Simulation summary

layered hexagonal AlN (P63/mmc) (-1.2% uniaxial strain along [0001]) was studied in GW (G0W0@PBE), where its calculated smallest valence-to-conduction band gap at the same k-point equals 4.851 eV. When AlN (F-43m) is measured, the smallest direct gap is 5.93 eV (film, spectroscopic ellipsometry).
Within SevenNet-0+D3(BJ) (machine-learned potential), MgSn5O6 (P4mm) (remark: without LO-TO splitting) is found to have a highest Γ-point phonon frequency of 590 cm^-1.
Mg3As2 (Pn-3m) (+2.4% biaxial strain in the (001) plane) was studied in PBE0, where its calculated band gap equals 1.82 eV. Experiment gives unstrained Mg3As2 (cubic, Ia-3) a band gap of 2.6 eV.
Within DFT (PBEsol), rhombohedral GeSe (+1% biaxial strain in the (0001) plane) is found to have a cell length a of 3.958 Å, a c-axis lattice parameter of 9.708 Å, a density of 5.733 g cm⁻³, a mean NN distance of 2.687 Å, a shortest bond length from Ge to its first coordination sphere of 2.687 Å and a d_max from Ge to its first coordination shell of 2.923 Å. Experimentally, unstrained GeSe (R3m) has c = 10.01 Å (powder XRD). Experimentally, unstrained GeSe (orthorhombic, Pnma) has a density of 5.529 g/cm³.
Within rev-vdW-DF2, NbSn2S3Se3 (P3m1) (-4.5% biaxial strain in the (0001) plane, other dimensions held) is found to have a calculated band gap of 0.00 eV.
Within DFT (PBEsol), Mn2SeTe (C222) (-2% uniaxial strain along [001]) is found to have a maximum atom-resolved spin moment of 3.854 Bohr magnetons, a strain energy of 0.606 meV/atom and a uniaxial tensile stress (negative in compression) of -0.368 GPa.
A freestanding sheet of WMo2S6 (+2.4% biaxial strain in its plane) was studied in DFT (PBEsol), where its E_vac − E_VBM equals 5.80 eV.
BiTaO4 (Pmn21) was studied in WC (remark: doubtful: it includes the strain energy of another functional's geometry), where its E_f equals -2.09 eV atom⁻¹.
Si (Pm-3m) (started as R-3m) was studied in LAK (remark: doubtful: it includes the strain energy of another functional's geometry), where its energy relative to the Pm-3m phase equals 0.26 meV/atom.
In2Al2AsSb3 (Pmm2) was studied in PET-OMAD-S (machine-learned potential), where its E_f equals -0.13 eV atom⁻¹.
A freestanding sheet of ordered Sn0.5Ge0.5Se0.5Te0.5 (+1.6% uniaxial strain in its plane, at right angles to a shortest lattice vector) was studied in HSE06@PBE (remark: doubtful), where its conduction band minimum below the vacuum level equals 3.13 eV.
Within AM05, ordered PtNiGe0.5Si1.5 (Pm) is found to have a volume per atom of 13.7 A^3/atom.
Within DFT (PBE), TaMoC2 (P4/mmm) is found to have a lowest optical-branch frequency at the BZ center (negative for an imaginary mode) of 139.3 cm^-1.
Within DFT (r2SCAN), HfGeO4 (P-421m) is found to have an E_f of -2.70 eV atom⁻¹.
Within DFT (LDA), FePd (Pm-3m) (at 1.5 GPa) (remark: not the ground state) is found to have a magnetization M of 1.65 μB per atom. In the lab, FePd (disordered fcc, Fm-3m) at ambient pressure shows a saturation moment per atom of 1.5 μB (298 K, atomically disordered).
Sc2BiAlO6 (R3) (+1% uniaxial strain along [0001]) was studied in DFT (PBEsol), where its strain energy equals 0.532 meV/atom and its uniaxial tensile stress (negative in compression) equals 1.578 GPa.
CrNiAs2Se6 (C2) was studied in r2SCAN+rVV10, where its magnetization M equals 0.19 μB per atom.
AuTa (P4/mmm) (on the lattice of AuCu) was studied in DFT (PBEsol), where its calculated band gap equals 0.00 eV.
Within DFT (r2SCAN), VW2MoSi8 (P2/m) is found to have a volume per atom of 13.2 A^3/atom.
Within RPBE+D3, BiSbO4 (Cmmm) (+0.8% uniaxial strain along [001]) is found to have a calculated band gap of 0.82 eV.
Within DFT (PBE), VSiC2 (P3m1) (spins ferromagnetic) is found to have a volume per atom of 11.1 A^3/atom.
Within DFT (PBE), Sn2HgSeTe2 (P-3m1) (-0.5% biaxial strain in the (0001) plane) is found to have a cell length a of 4.398 Å, a c-axis lattice parameter of 10.63 Å, a density of 7.200 g cm⁻³, a mean NN distance of 3.076 Å, a shortest bond length from Hg to its first coordination sphere of 3.113 Å and a d_max from Hg to its first coordination shell of 3.113 Å.
Fe3Co5 (Pmm2) (+1.5% uniaxial strain along [001], other dimensions held) was studied in MACE-MPA-0 (machine-learned potential), where its strain energy equals 2.686 meV/atom and its uniaxial tensile stress (negative in compression) equals 4.919 GPa.
Ta2W3CN4 (I4/mmm) was studied in PET-MAD-S 1.6 (machine-learned potential) (remark: without LO-TO splitting), where its highest Γ-point phonon frequency equals 668 cm^-1.